DFT results

CsCl-type RuGa; PBE; mass density 10.21 g/cc; mean nearest-neighbour (NN) spacing 2.623 Å; lattice parameter a 3.029 Å; ⟨d_NN⟩ (Ga site, 8-fold coordination) 2.623 Å; vs measured: a = 3.01 Å (diffraction)
tetragonal GaAl₃N₄ (gallium aluminum nitride) (P4̄m2, no. 115), -2.4% isotropic strain within the (110) plane; r²SCAN; ΔE vs. the undeformed cell 12.41 meV atom⁻¹; mean in-plane stress (negative in compression) -7.854 GPa
trigonal CuCdGaO₃ (copper cadmium gallium oxide) (P3m1, no. 156), under 12 GPa; AM05+U; average volume per atom 10 Å³/atom
tetragonal barium indium niobate (P4/mmm, no. 123), +1% isotropic strain within the (001) plane; PBEsol; strain perpendicular to the (001) plane -0.669 %